Simulation summary

Compound & Symmetry & System & lab value & Theory & Remark & Result \\
\hline
rhombohedral LuBiO2 & R-3m & [0001] axis strained uniaxially by -0.75% & - & rMS-RPBEl & - & density of states within about 0.2 eV of the Fermi level 0.123 states/eV per atom \\
cubic InGeTe2 & Fd-3m & - & - & PBEsol & - & density of states within about 0.4 eV of the Fermi level 0.403 states/eV per atom; energy relative to the R-3m order 2.350 meV/atom \\
tetragonal NbPSe & P4/nmm & - & - & LDA & - & energy of formation -0.71 eV/atom \\
L12 Ni3Sn & Pm-3m & [001] axis strained uniaxially by +1.2% & unstrained Ni3Sn (P63/mmc): band gap = 0 eV (metallic, no gap) & r2SCAN & - & calculated band gap 0.00 eV \\
tetragonal CaIn2Te4 & I422 & biaxial ε_∥ = -4.5%, (001) plane & - & HSE06 & - & volume 31.8 Å³/atom \\
delafossite silver indium oxide & R-3m & - & band gap = 2.1 eV (3-layer polytype, powder, diffuse reflectance) & BLYP & - & calculated band gap 0.36 eV \\
rhombohedral Sr2OsBiO6 & R-3 & - & - & MACE-MPA-0 (machine-learned potential) & without LO-TO splitting & top optical phonon 648 cm-1 \\
rhombohedral In4Al3As4P3 & R3m & at 3 GPa & - & PBEsol & - & calculated smallest direct gap 0.615 eV \\
monoclinic Ag5Se2Cl & C2/m & - & - & HSE06 & - & volume 22.7 Å³/atom \\
C4H6N6Se3 & C2/c & - & - & r²SCAN+rVV10 & - & hole mass (harmonic mean over directions) 1.839 m_e \\
monoclinic Mg2Sn3ZnO6 & Pm & - & - & rev-vdW-DF2 & - & median energy of the optical transitions 4.794 eV \\
monoclinic germania (GeO2) & P2_1 & - & GeO2 (P42/mnm): volume = 9.26 Å³/atom (diffraction) & LDA & - & volume 14.8 Å³/atom \\